PdSn2 (Pnnm)
functional: DFT-r2SCAN
mean energy of a set of vacancies: 1.38 eV

Pd2Ba6O (C2/c, #15)
functional: DFT-r2SCAN
volume: 45.0 Å³ per atom

Ga4SnSb2Te (I-4), (102) surface
functional: HSE06, as a correction to r2SCAN+rVV10
ionisation energy by HSE06: 4.67 eV
electron affinity by HSE06 at the most stable face: 3.94 eV

NbTa7Zn8O28 (Cm, #8)
functional: r2SCANh
theoretical band gap with spin-orbit coupling: 4.76 eV
density: 6.58 g/cm³
energy above competing phases: 101 meV/atom

Au3Hf(100) surface (Pmmn, #59)
functional: DFT-r2SCAN
work function: 4.80 eV

Na5Ru19P12 (P-62m)
functional: DFT-r2SCAN
shear modulus: 63 GPa
Young's modulus: 169 GPa

Zr4GaN3 (P6_3/mmc, #194), compare: mixture
functional: RPBE
volume in RPBE: 14.42 Å³ per atom
formation energy in RPBE: -1.314 eV per atom

HfPu6O12 (R-3, #148)
functional: DFT-r2SCAN
largest atomic moment: 4.08 μB
magnetisation: 1.17 T
size of the spin polarisation at Fermi level: 100 %
lead of parallel spins over the best other order: 11 meV per magnetic atom

Y3LaO6 (Ia-3, #206)
functional: DFT-HSE06
static dielectric constant: 14.7

Ta3AlC (Cmcm), interstitial S
functional: DFT-r2SCAN
binding energy of one added S atom: -2.75 eV
volume that one added S atom takes up: 18.8 Å³
change of the cell's net moment with one S atom added: 0.00 μB

TiW3 (Fm-3m), interstitial O
functional: DFT-r2SCAN
remark: sensitive to the k-mesh
binding energy of one added O atom: 2.09 eV

Ga3Nb (I4/mmm, #139), dilute Sn dopant
functional: DFT-r2SCAN
heat of solution of Sn: 0.93 eV
heat of solution of Sn at saturation: 0.93 eV
change of volume by one atom of Sn: 7.6 Å³
binding energy of Sn with a vacancy: 0.48 eV

C49 TiSi2 (Cmcm), dilute Ir solute
functional: DFT-PBEsol
heat of solution of Ir: -0.64 eV
heat of solution of Ir at saturation: 0.79 eV
change of volume by one atom of Ir: 2.8 Å³

Ba24GeNb15O64 (R3m, #160)
functional: DFT-r2SCAN
density: 5.32 g/cm³
energy above competing phases: 41 meV/atom
cohesive energy: 6.29 eV/atom
states at Fermi level: 0.11 per eV per atom

BiCaRb (P4/nmm, #129)
functional: r2SCAN+rVV10
shear modulus: 10 GPa
Young's modulus: 24 GPa

IrTiGe (Pnma, #62)
functional: DFT-r2SCAN
volume: 15.2 Å³ per atom

ordered Zr0.5Ti0.5O2 (P2_12_12, #18)
functional: DFT-r2SCAN
theoretical band gap: 3.16 eV
measured: Zr0.5Ti0.5O2 (alloy, Pbcn): band gap = 3.65 eV (diffuse reflectance at room temperature)

Y3NiRh (P21/m), (100) surface
functional: BEEF-vdW, on RPBE's structures
adsorption energy of H by BEEF-vdW: -0.70 eV
adsorption energy of CO by BEEF-vdW: -1.95 eV
adsorption energy of H less that of CO by BEEF-vdW: 1.25 eV

BaPtAs2O8 (C2/m, #12)
functional: r2SCAN, averaged at 300 K, over all directions
mean hole mass: 2.42 mₑ

Mg2GeSiN4 (Pmn2_1, #31), point defect O_{i}
functional: the study of a defect (r2SCAN, against HSE06's band edges)
defect's formation energy in mid-gap, under the growth that favours it: 4.90 eV
interstitial's formation energy in mid-gap, from its element: -0.17 eV

pyroxene ZnCaGe2O6(110) surface
functional: the study of adsorption in HSE06 (starting from r2SCAN's structures)
adsorption energy of H by HSE06: 0.70 eV

RuLaGe (P4/nmm, #129)
functional: DFT-r2SCAN
remark: another defect is cheaper
energy of the cheapest swap of two unlike atoms: 3.34 eV

BaTa2O6 (P-31m), (0001) surface
functional: r2SCAN+rVV10
remark: about 2.6 eV more on a face of like energy
semilocal electron affinity: -0.19 eV
semilocal ionisation energy: 4.67 eV

Ag3TeS (P21/c), carriers: holes
functional: DFT-HSE06
hole mass in HSE06, in the lightest direction: 0.27 mₑ
hole mass in HSE06, in the heaviest direction: 1.49 mₑ
assured density-of-states mass of the holes in HSE06: 0.60 mₑ
complexity factor of the holes in HSE06: 1.3
assured complexity factor of the holes in HSE06: 1.3
least vertical distance from the holes' band to the next, near its edge, in HSE06: 0.38 eV